{"compound": "Y6AsP4Bi", "space_group": "C2/m", "system": "-0.8% uniaxial strain along [001]", "method": "DFT-r2SCAN", "mean atomic volume [Å3/atom]": 24.5}
{"compound": "C6H4ClN3", "space_group": "P-1", "system": "at 0.5 GPa", "method": "PET-OMAD-S+D3(BJ) (machine-learned potential)", "mean atomic volume [Å3/atom]": 9.8, "measured": "C6H4ClN3 (P-1) at ambient pressure: volume 10.63 Å³/atom (100 K, diffraction)"}